Simulation summary

VZnC [P3m1]
functional: r2SCAN meta-GGA
calculated Eg: 0.00 eV

tetragonal Nb2In [I4/mmm, tetragonal]
functional: r2SCAN meta-GGA
density ρ: 8.59 g cm⁻³
cohesive energy (E_coh): 5.14 eV/atom
density of states at the Fermi level: 0.681 per eV per atom

cubic Mn2CuAl [Fm-3m, cubic], (331) surface
functional: r2SCAN meta-GGA
γ_surf: 1.77 J/m2

hexagonal YAu2InSe5 [P6_3/mmc, hexagonal]
functional: r²SCAN+rVV10
magnetic moment: 0.00 μ_B/atom

hexagonal SnWO3 [P-6, hexagonal]
functional: r²SCAN+rVV10
density ρ: 8.08 g cm⁻³
formation energy with respect to competing phases: 66 meV/atom
cohesive energy (E_coh): 5.92 eV/atom

monoclinic Ca2Mn3O8 [C2/m, monoclinic]
functional: r²SCAN+U
remark: the magnetic order is undecided
maximum local magnetic moment: 2.64 μB
saturation magnetisation μ_0M_s: 0.70 T
energetic preference for ferromagnetism over the lowest-lying alternative ordering: 0.0 meV per magnetic atom
experiment: ordered moment = 2 μB (for Mn, 4 K, neutron powder diffraction)

monoclinic Mo2MnAlGe5 [C2, monoclinic]
functional: GGA-PBEsol
ΔHf: -0.18 eV/atom

orthorhombic diiron nickel tetraoxide (NiFe2O4) [Imma, orthorhombic]
functional: r²SCAN+U
maximum local magnetic moment: 3.93 μB
saturation magnetisation μ_0M_s: 0.00 T
energetic preference for ferromagnetism over the lowest-lying alternative ordering: -190.7 meV per magnetic atom
experiment: NiFe2O4 (inverse spinel, Fd-3m): ordered moment = 4.73 μB (for Fe, octahedral B site, neutron diffraction); NiFe2O4 (spinel, Fd-3m): saturation magnetisation = 0.339 T (290 K)

hexagonal Ti5BAs3 [P6_3/mcm, hexagonal]
functional: revTPSS
G-modulus: 120 GPa
E: 288 GPa

rhombohedral Co3Al4 [R-3m, rhombohedral]
functional: r2SCAN meta-GGA
remark: the magnetic order is undecided
magnetic moment: 0.00 μ_B/atom

orthorhombic BaGe2O4 [Pna2_1, orthorhombic]
functional: r2SCAN meta-GGA
magnetic moment: 0.00 μ_B/atom

trigonal LiFe2Pd3Al6 [P-3m1, trigonal]
functional: r2SCAN meta-GGA
G-modulus: 71 GPa
E: 181 GPa

monoclinic Lu2HgSiO6 [P2_1/c, monoclinic]
functional: r²SCAN+rVV10
atomic volume: 12.8 Å^3/atom

Ba3BiSnO4 [P4/nmm]
functional: r2SCAN meta-GGA
magnetic moment: 0.00 μ_B/atom

orthorhombic Ba2MoN2 [Ibam, orthorhombic]
functional: r2SCAN meta-GGA
atomic volume: 25.0 Å^3/atom

Co2AlS4 [Fd-3m]
functional: GGA-PBEsol
ΔHf: -0.65 eV/atom

tetragonal La2AcMnPO3Se [P4/nmm, tetragonal]
functional: HSE06 hybrid DFT
calculated Eg: 1.87 eV

rhombohedral Lu2Mn3Si [R-3m, rhombohedral]
functional: r2SCAN meta-GGA
G-modulus: 61 GPa
E: 144 GPa

cubic FeCuAlGe [F-43m, cubic]
functional: GGA-PBEsol
ΔHf: -0.01 eV/atom

triclinic MnCr2VTe4 [P-1, triclinic]
functional: r2SCAN meta-GGA
remark: the magnetic order is undecided
maximum local magnetic moment: 4.36 μB
saturation magnetisation μ_0M_s: 0.00 T
energetic preference for ferromagnetism over the lowest-lying alternative ordering: -43 meV per magnetic atom

cubic NaLa2Sb3O11 [Pn-3, cubic]
functional: r2SCAN meta-GGA
G-modulus: 59 GPa
E: 152 GPa

Sc3Ni5Cu7Cd3 [P63mc]
functional: r²SCAN+rVV10
density ρ: 8.19 g cm⁻³
formation energy with respect to competing phases: 10 meV/atom
cohesive energy (E_coh): 4.17 eV/atom
density of states at the Fermi level: 0.58 per eV per atom

orthorhombic LiMgH3 [Pmma, orthorhombic]
functional: r2SCAN meta-GGA
ΔHf: -0.32 eV/atom

triclinic PtIrBr7 [P-1, triclinic]
functional: r²SCAN+rVV10
atomic volume: 26.8 Å^3/atom